{"compound": "tetragonal magnesium cadmium selenide (MgCdSe2)", "space_group": "P-4m2", "method": "DFT (r2SCAN)", "net moment [μB per atom]": 0.00}
{"compound": "orthorhombic titanium vanadium molybdenum oxide (TiV2MoO10)", "space_group": "Pmn21", "system": "element: Li", "method": "r²SCAN+U", "calculated band gap once filled with Li [eV]": 1.17}
{"compound": "cubic cadmium indium sulfide (CdIn2S4)", "space_group": "Fd-3m", "lab value": "smallest direct gap = 2.5 eV (300 K, reflectivity), band gap = 2.35 eV (single crystal, room-temperature optical absorption)", "method": "hybrid DFT (HSE06)", "calculated least direct gap [eV]": 2.43, "calculated band gap with spin-orbit coupling [eV]": 2.29}
{"compound": "Sc4Co7Ge6", "space_group": "Im-3m", "method": "DFT (r2SCAN)", "largest atomic moment [μB]": 0.88, "magnetisation [T]": 0.00, "size of the spin polarisation at Fermi level [%]": 0.00}
{"compound": "orthorhombic barium iridium oxide (BaIrO2)", "space_group": "Cmcm", "system": "(010) slab", "method": "DFT (r2SCAN)", "work function [eV]": 1.94}
{"compound": "monoclinic Zn7Ge(SH)16", "space_group": "C2", "method": "DFT (r2SCAN)", "volume [Å³ per atom]": 17.4}
{"compound": "tetragonal calcium neodymium osmium silicide (CaNd2Os3Si9)", "space_group": "I4mm", "system": "(100) slab", "method": "DFT (r2SCAN)", "surface energy [J/m²]": 1.41}
{"compound": "rhombohedral Sr6Mg2Sb2Te5", "space_group": "R-3m", "method": "r²SCAN+rVV10", "energy of formation [eV per atom]": -1.67}